Computed values

At the LDA level, Sc2InGa3Al6P12 in P1 shows a formation energy of -0.53 eV/atom. According to SevenNet-l3i5 (machine-learned potential), VKSe2 in C2/c has a formation energy of -0.93 eV/atom. According to PBEsol+D3(BJ), MgAl2H8 in P-3m1 has a formation energy of 0.01 eV/atom. Experiment gives it a formation enthalpy of -70.6 kJ/mol (powder, 298.15 K, calorimetry). At the r²SCAN level, Ni2CoSi6 in Immm (remark: doubtful: it includes the strain energy of another functional's geometry) shows a formation energy of -0.42 eV/atom. At the GGA-PBE level, Al2GaIn3P6 in P1 shows a formation energy of -0.39 eV/atom. According to GGA-PBE, Al2ZnO4 spinel has a formation energy of -2.63 eV/atom. Measurements on it find a formation enthalpy of -2067 kJ/mol, or -3.06 eV/atom (cubic). According to LDA, FeMn in P4/mmm (remark: doubtful) has a formation energy of 0.02 eV/atom. According to MACE-MPA-0 (machine-learned potential), Ge5C3 in P-43m has a formation energy of 0.51 eV/atom.